First-principles data

rhombohedral Ti6GaN (R-3)
functional: PET-MAD-S 1.6 (machine-learned potential)
volume per atom: 15.3 Å³ per atom

orthorhombic Cu2MnGeTe4 (Fmm2)
functional: SevenNet-0 (machine-learned potential)
volume per atom: 28.4 Å³ per atom

monoclinic Ta4W3 (Cm)
functional: PBEsol
volume per atom: 16.7 Å³ per atom

monoclinic YInSe3 (Cm)
functional: r²SCAN+D3(BJ)
volume per atom: 28.7 Å³ per atom

triclinic Ta8AgAu3 (P1)
functional: PBEsol
remark: doubtful: it relaxed to a cell whose proportions differ from the given one's by over 8%
volume per atom: 17.4 Å³ per atom

MoRh6Ga (P4/mmm)
functional: r²SCAN+D3(BJ)
volume per atom: 13.7 Å³ per atom

triclinic RbK3Sn2I12 (P1)
functional: PBEsol+D3(BJ)
volume per atom: 37.1 Å³ per atom

B2 CsAu
functional: r²SCAN
volume per atom: 39.2 Å³ per atom
measured: volume = 38.71 Å³/atom (diffraction)